Simulation summary

r²SCAN run on amorphous In-Ga-Zn-O (In:Ga:Zn = 10:1:1), Ga atom (bonded to 4 O; 3.64 Å from the defect) at interstitial H (charge +1; as a hydroxyl; nearest metals In at 2.5 Å, In at 2.7 Å, Zn at 2.7 Å, In at 2.9 Å and In at 3.1 Å) (remark: not checked against measurements; a learned potential made the glass; without the cell's charged background, about 0.2 eV higher per unit of positive charge; with the core hole its sign may differ) finished: Ga 1s XPS binding energy shift (initial-state approximation) referenced to the mean of all Ga sites in the defect-free film = -0.16 eV, initial-state gallium 1s core-electron binding energy minus that of the same atom without the defect = 0.03 eV
r2SCAN+rVV10//rev-vdW-DF2 run on Ir(CO)3(ads) on IrAl(110) with Al/Ir termination (remark: the same calculation in rev-vdW-DF2 missed its lab check) finished: formation energy ΔE_f with respect to solid iridium and gaseous CH4, H2O and H2 = 4.26 eV
ωB97X-D3(BJ) run on gaseous AlMe(OMe)2⁻, doublet, anion of: dimethoxo(methyl)aluminium (remark: the ion is at best metastable) finished: Al(center)–C(ligand) distance = 1.989 Å, Al(center)–O(ligand) distance = 1.770 Å, angle subtended at Al by C and O = 109 deg, bond angle ∠(O–Al–O) = 112 deg
rev-vdW-DF2 run on the reaction Mo(N(CH3)2)4* → Mo(N(CH3)2)3* + N(CH3)2* on Si-terminated Mo3Si(110) (remark: this method puts whole depositions too far uphill; an adsorbed state has a lower form, perhaps behind a barrier) finished: reaction energy relative to isolated adsorbed species, without coadsorbate interactions = -3.20 eV
HSE06 on r2SCAN geometries run on amorphous In-Ga-Zn-O (In:Ga:Zn = 2:1:1), O atom (neighbours Ga at 1.98 Å (which has 3 O), In at 2.17 Å (5 O), Zn at 2.17 Å (3 O), In at 2.21 Å (6 O); 2.8 Å from the defect) at an O vacancy holding one H (charge 0; as H on metal; the missing O was bonded to 3 In and 1 Zn; nearest metals Ga at 1.7 Å, In at 1.8 Å, In at 2.3 Å, Zn at 2.9 Å and In at 3.6 Å) (remark: a learned potential made the glass; this form is never the stable one in HSE06) finished: s contribution to the local spin moment in the PAW sphere = 0.009 electrons, p-projected spin density integrated over the atomic PAW sphere = 0.056 electrons
r²SCAN run on one additional F atom incorporated in an amorphous WN matrix, mean over cells, at the highest saddle of the easiest endless path (remark: a learned potential made the glass) finished: distance from F to the nearest host atom = 1.99 Å, coordination number of F = 4.3
r2SCAN-D4//ωB97X-D3(BJ) run on gas-phase dissociation Hf(NMe2)2(OMe) → Hf(NMe2)2 + OCH3 (remark: not checked against measurements) finished: ΔE_diss(0 K) = 5.14 eV
ωB97M-V//r2SCAN+rVV10 run on clean monoclinic ZrO2(-111) substrate after AlCl3 adsorption, molecularly adsorbed at 0.75 per nm² (remark: not checked against measurements; at best metastable, as a reacted form is lower in r2SCAN+rVV10) finished: adsorption energy relative to ½ Al2Cl6 = -2.93 eV
r2SCAN+rVV10//rev-vdW-DF2 run on H loss from cyclo[C(C)CCHCHCHCH]* to the surface, giving cyclo[C(C)CCCHCHCH]* + H*, on Ru(10-15) (remark: the same calculation in rev-vdW-DF2 missed its lab check) finished: activation energy from the adsorbed reactant = 1.23 eV
GGA-PBEsol run on zirconium trialuminide (Al3Zr) in I4/mmm, tungsten dopant on an aluminum site, Al site (4c) in the ZrAl3-type structure (remark: not checked against measurements) finished: relative formation energy of W (most stable site = 0) under extreme Al-rich conditions, at which a native defect forms at no energy cost = 2.48 eV, relative formation energy of W (most stable site = 0) under extreme Zr-rich conditions, at which a native defect forms at no energy cost = 0.11 eV, ΔE_f relative to the most stable W site (midpoint chemical potentials) = 0.74 eV
ωB97X-D3(BJ) run on gaseous TaF5(AsH3), name: (arsine)pentafluorotantalum finished: largest fluorine–tantalum–fluorine bond angle = 161 deg
HSE06 on r2SCAN geometries run on amorphous ternary oxide containing indium and gallium in a mole ratio of 3 to 1, In atom (bonded to 7 O; 3.87 Å from the defect) at an O vacancy holding two H (charge 0; as two H on metals; the missing O was bonded to 1 In and 2 Ga; nearest metals Ga at 1.8 Å, In at 2.2 Å, Ga at 2.5 Å, Ga at 2.9 Å and Ga at 3.5 Å) (remark: such values missed their lab check, which had only other elements; a learned potential made the glass) finished: nuclear quadrupole interaction constant C_Q(¹¹⁵In) = 273 MHz
transition-state theory on r2SCAN+rVV10 run on a-InGaZnO4 with a surface OH coverage of 6.9 per nm², HfCl4 adsorbed on a full inhibitor layer of (dimethylamino)trimethylsilane (bound by SiMe3(NMe2) + H* → SiC3H9* + C2H7N; 3.4 per nm²), less one molecule per cell,, 1.16 nm² slab cell, gas phase at 10 Pa (remark: not checked against measurements; it binds more strongly between the inhibitors; one patch of a glass that a learned potential made; the slab has a lower form; with estimated vibrations) finished: log10 θ_eq of the intact molecule at 250 °C, neglecting reactions = -8.6
HISS run on V_O near the interfaces of SiO2 on polar-terminated GaN, interface 1, GaN (0001) (Ga face)/amorphous SiO2, d = 0.7 Å into the SiO2, site bonded to 2 Ga + 1 Si atoms (remark: one site in one model; the same calculation in HSE06 missed its lab check) finished: (+2/0) charge transition level above the VBM of GaN = 2.23 eV, (0/-1) charge transition level above the VBM of GaN = 3.87 eV
PBE0-D3(BJ) run on gas-phase reaction MoCl4 + H2 → MoHCl3 + HCl (remark: not checked against measurements) finished: heat of reaction at 298 K (ΔH, negative if exothermic) = 95.9 kJ mol⁻¹, ΔS of reaction at T = 298 K and p = 1 bar = 38 J/(mol K)
PBEsol on rescaled r2SCAN geometries run on nickel monoaluminide (NiAl) in Pm-3m, unsupported 0.74-nm-thick nanosheet with (111) faces, made, ordered array of 7.1 hydrogen adatoms per nm² on the upper face of 9 atomic layers ending in aluminum on both sides (remark: this method missed its lab check on elements' work functions) finished: electron work function W, mean of the top and bottom sides = 4.20 eV
rev-vdW-DF2 run on copper substituted for one aluminum atom 5.5 Å beneath the aluminum-terminated (110) surface of gamma TiAl, orientation given in four-atom-cell notation (remark: this method missed its lab check on pure metals) finished: substitution energy of Cu for Al relative to bulk Cu and bulk Al = 0.69 eV
r2SCAN+rVV10 run on a free-standing (101) film of 6 cation layers cut from tetragonal (P42/nmc) HfO2, indexed on a 3.6 × 3.6 × 5.2 Å cell, 1×2 cell, bare, doped with 2 La for Hf and 1 O vacancy per 89 Å² cell, dopants in the second cation layer (remark: not checked against measurements; the doped film is only metastable; the k-mesh can miss a band edge) finished: IE (dopant-side face) = 7.05 eV, ionisation potential of the surface furthest from the dopants = 7.15 eV, EA (surface nearest the dopants) = 2.49 eV, electron affinity χ on the far side of the film = 2.59 eV, computed bandgap energy (counting any surface states) = 4.56 eV
ωB97X-D3(BJ) run on gaseous TiCl3(OEt), name: trichloro(ethoxo)titanium finished: vibrational zero-point energy = 2.053 eV
ωB97M-V//ωB97X-D3(BJ) run on gaseous SiFClI2, name: chlorofluorodiiodosilane finished: I 5p contribution to the hole orbital after ionisation without geometry relaxation = 98 %, r_rms (ionized orbital, vertical ionization) = 2.5 Å
PBE0-D3(BJ)//ωB97X-D3(BJ) run on reaction Zr(NH2)3(g) + e⁻ → Zr(NH2)2⁺(g) + NH2⁻(g) + e⁻ (remark: not checked against measurements) finished: E_th (thermochemical, 0 K) = 9.83 eV
r2SCAN+rVV10 run on hydrogenated amorphous silicon carbonitride (SiCN:H) with 39% H (modelled as Si36N22C28H54), reaction Si-N + H2O → Si-OH + H-N of one molecule with one Si-N bond, at one 1.72 Å bond picked as typical, with the attacked Si bonded to 4 N, and the leaving N to 3 Si at angles of 120° and 127° to the bond, at the transition state (remark: the glass is a bond-switching model; other bonds change too; the attacked bond doesn't fully break) finished: imaginary frequency ω_i of the unstable mode in an otherwise rigid glass = 1099 1/cm, distance between the attacked Si and the leaving N = 1.79 Å, r(Si_attacked–O_molecule) = 2.52 Å, internuclear distance r from the transferred H to the O of the attacking molecule = 1.29 Å, distance between the leaving-group nitrogen and the transferring hydrogen = 1.29 Å
r2SCAN+rVV10 run on unsupported (001) nanosheet comprising 2 cationic layers of m-HfO2 (P21/c), clean slab with optimized in-plane lattice vectors, areas as cleaved (remark: not checked against measurements; the film left that phase as it relaxed, and what it became depends on the search) finished: effective coordination number in cation layer 1 from the surface, averaged over both faces = 4.9
transition-state theory on r2SCAN+rVV10 run on clean tungsten (110) surface, reaction Mo(CO)6 → Mo(CO)5* + CO* at a full inhibitor layer of aniline (bound by aniline → C6H6N* + ½ H2; 2.0 per nm²), less one molecule per cell,, 1.48 nm² slab cell, gas phase at 10 Pa (remark: not checked against measurements; from a constrained structure, not a true saddle; other bonds change too; with estimated vibrations) finished: log₁₀ of the net reaction rate per surface site (s⁻¹) at 150 °C, side reactions ignored = 4.2, log₁₀ of the net reaction rate per surface site (s⁻¹) at 250 °C, side reactions ignored = 4.2, log₁₀ of the net reaction rate per surface site (s⁻¹) at 350 °C, side reactions ignored = 4.1
RPBE run on 2H-tungsten disulfide in P63/mmc, carbon dopant on a sulfur site, 2H polytype, at the measured lattice, charge 0, C3v symmetry, local vibrational mode: the highest of 2, 2-fold degenerate finished: vibrational frequency in the harmonic approximation = 650 1/cm
HISS run on interstitial H in amorphous Ga2O3, 180-atom sample no. 3, Fermi level at the conduction band minimum, against ½H2 (remark: a learned potential made the glass; the activation energy is too high, to judge by measurements) finished: combined formation (lowest) and long-range migration energy, E_f + E_b, in the +1 charge state = 1.48 eV
ωB97X-D3(BJ) run on transition state for formation of Nb(SiH3)(CH3)3Cl and SiH3Cl from Nb(CH3)3Cl2 and Si2H6 by homogeneous vapor-phase silylation, on the singlet potential energy surface finished: magnitude of the imaginary vibrational frequency = 270 1/cm, bond length d_Nb–Si of the additional bond between the two reacting species = 2.70 Å, bond order (Mayer) of the additional Nb···Si bonding interaction between the reactants = 0.42, bond length d_Nb–H of the additional bond between the two reacting species = 2.00 Å, bond order (Mayer) of the additional Nb···H bonding interaction between the reactants = 0.27, net charge of the first reactant fragment from Hirshfeld population analysis = -0.03 e
r²SCAN run on substitutional Zn on the Ru site at the Σ3 (112)[1-10] symmetric tilt grain boundary of CsCl-type RuAl, substituted for the most compressed Ru atom, one solute atom per 0.87 nm² of grain boundary (remark: not checked against measurements; the host has moments that may be an artifact) finished: energy of the segregated solute minus that of the solute on a substitutional site in bulk RuAl = 0.38 eV
r²SCAN run on amorphous ternary oxide containing indium and zinc in a mole ratio of 1 to 1, O atom (bonded to 3 In and 1 Zn; 3.78 Å from the defect) at interstitial H (charge -1; as H on metal; nearest metals In at 1.8 Å, In at 2.0 Å, In at 2.9 Å, In at 2.9 Å and In at 3.0 Å) (remark: such values missed their lab check; a learned potential made the glass; usually not the lowest form at this charge) finished: oxygen-17 quadrupolar coupling C_Q = 2.30 MHz, EFG asymmetry parameter η = 0.74
LAK + Boltzmann transport with a constant mean free path run on Li3Pd in Fm-3m, structure optimized with r2SCAN (remark: the same calculation in r2SCAN missed its lab check) finished: normal Hall coefficient at 295 K (low field, negative for n-type conduction) = 2.71 ×10⁻¹⁰ m³/C
r²SCAN run on nickel monosilicide (NiSi) in Pnma, unsupported 0.51-nm-thick nanosheet with (100) faces, made, 8-atomic-layer slab, Si-terminated on both sides, unrelaxed spacing of 0.87 Å to the subsurface Ni layer, T = 300 K, transport along [010], projected onto atomic spheres finished: fraction of the ballistic conductance carried by layer 1 from the top (Si) = 7.2 %, fraction of the ballistic conductance carried by layer 2 from the top (Ni) = 21.0 %, fraction of the ballistic conductance carried by layer 3 from the top (Ni) = 17.4 %, fraction of the ballistic conductance carried by layer 4 from the top (Si) = 4.4 %
GGA-PBEsol run on MoPt2 in Immm (remark: the lattice has imaginary phonons at 295 K in one or more functionals) finished: lattice constant a = 2.746 Å, lattice constant b = 3.9318 Å, c = 8.2628 Å [experiment: a = 2.765, b = 3.938, c = 8.296 Å (diffraction, on the paper's own axes)]